Simulation summary

When Lu2SiO5 (C2/c) is measured, the optical gap is 6.6 eV (8 K). With DFT-HSE06, we obtain for LSO (lutetium monosilicate) a calculated band-gap energy of 6.2 eV. With r2SCAN+rVV10, we obtain for LiIn2GeSb [I212121] a V/N of 26 Å³/atom. Calculations on ZnAlAsSe [Pmm2, No. 25] (temperature: 300) with r2SCAN+rVV10 yield a c-axis lattice thermal conductivity at room temperature from the Boltzmann transport equation with r2SCAN of 14.51 W m-1 K-1. Calculations on Y9Sn4Se10 [Cmmm, No. 65] (pair: Se Sn) with a learned potential yield an energy cost of the most favorable two-atom site exchange from a machine learning interatomic potential, in cells relaxed by that potential and not by DFT of 1.69 eV and a lowest alternative site-ordering energy with the crystal as zero, by MLIP on cells optimised with the MLIP and not DFT (smallest cells, or any cell when clearly below zero) of 73 meV atom⁻¹. Calculations on Mn3ScO6 [Ibca, No. 73] with DFT-r2SCAN yield a K_0 of 177 GPa. Experimentally, EuO (Fm-3m) has a volume of 17.01 Å³/atom (diffraction). With DFT-r2SCAN, we obtain for rock-salt europous oxide a V/N of 16 Å³/atom. Calculations on ZnInGaGeAs4 [I-4, No. 82] (start: r²SCAN, carriers: electrons) with G₀W₀@r2SCAN yield a G₀W₀ conduction-band effective mass in the light-mass direction of 0.05 m0, a m_e* (G0W0, heaviest direction) of 0.05 m0, an assured G0W0 electron DOS effective mass of 0.05 m0, an electron complexity factor (G0W0) of 0.9 and an assured N_v*K* for electrons from one-shot GW of 0.9. Calculations on sodium lanthanum oxide (NaLaO2) [I4_1/amd, No. 141] with r2SCAN+rVV10 yield a K_0 of 87 GPa. Calculations on LiCuMn5Te8 [P-42m, No. 111] with DFT-r2SCAN yield a mass per unit volume of 4.97 g/cm3, a decomposition energy ΔE_d (compound minus competing phases) of 127 meV atom⁻¹, a cohesive energy of 3.07 eV atom⁻¹ and a DOS at E_F of 0.41 per eV per atom. Calculations on molybdenum digermanide (MoGe2) [P6_222, No. 180] with DFT-r2SCAN yield a G of 117 GPa and a Young's modulus E of 288 GPa. With HSE06 with spin-orbit coupling where it matters, over all directions, we obtain for tolovkite (IrSbS) an electron effective mass m* of 1.41 m0. Calculations on Ca8Cr3RhV4O24 [P-1] with r2SCAN+U yield a J_s of 0.00 T and an energy of the lowest non-ferromagnetic order relative to the ferromagnetic state of -21 meV per magnetic atom. Calculations on CrB-type nickel monoboride with r2SCAN, from the Fermi surface yield a mean plasma frequency of 5.09 eV. Calculations on MgGa2N2 [R-3m, No. 166] with HSE06 with spin-orbit coupling where it matters, at 300 K yield a density of states effective mass of holes calculated with the HSE06 hybrid functional of 2.41 m0. Calculations on CsPt9AgSiSb2 [Amm2] with DFT-r2SCAN yield a V/N of 20 Å³/atom. With DFT-r2SCAN, we obtain for Mo3Re2C4(0001) surface [R3m, No. 160] a surface energy γ of 3.4 J/m².